First-principles data

formula, symmetry, measured, method, r2SCAN volume at 300 K including vibrational effects [Å³/atom]
magnesium rhodium phosphide (MgRh2P), Pnma, -, "r2SCAN, at 300 K with vibrations", 14.45
antifluorite magnesium silicide, -, volume = 21.22 Å³/atom (diffraction), "r2SCAN, at 300 K with vibrations", 21.54
cesium lithium titanium oxide (Cs2Li2TiO4), P-1, -, "r2SCAN, at 300 K with vibrations", 17.46
Cd3ZnS4, I-42m, -, "r2SCAN, at 300 K with vibrations", 23.93
TiMo2AlC2 MAX phase, -, -, "r2SCAN, at 300 K with vibrations", 12.19
AlSiTe3, P-31m, -, "r2SCAN+rVV10, at 300 K with vibrations", 29.47
Co, Fm-3m, "volume = 11.13 Å³/atom (291 K, diffraction)", "r2SCAN, at 300 K with vibrations", 10.94
intermetallic Fe9Co7, Pm-3m, -, "r2SCAN, at 300 K with vibrations", 11.55
Y3Ni6Al2, Im-3m, volume = 16.10 Å³/atom (diffraction), "r2SCAN, at 300 K with vibrations", 16.12
Nb5Ge3B, P63/mcm, -, "r2SCAN, at 300 K with vibrations", 15.49
CdIn4Sb4S, R3m, -, "r2SCAN+rVV10, at 300 K with vibrations", 33.06
FeCuAl, P4/nmm, -, "r2SCAN, at 300 K with vibrations", 12.50
α-alumina, R-3c, volume = 8.47 Å³/atom (diffraction), "r2SCAN, at 300 K with vibrations", 8.60
BiSc3Te2, Immm, -, "r2SCAN, at 300 K with vibrations", 26.40
LaRu2P2, I4/mmm, -, "r2SCAN, at 300 K with vibrations", 17.94
ScGeSi, Cmcm, -, "r2SCAN, at 300 K with vibrations", 17.94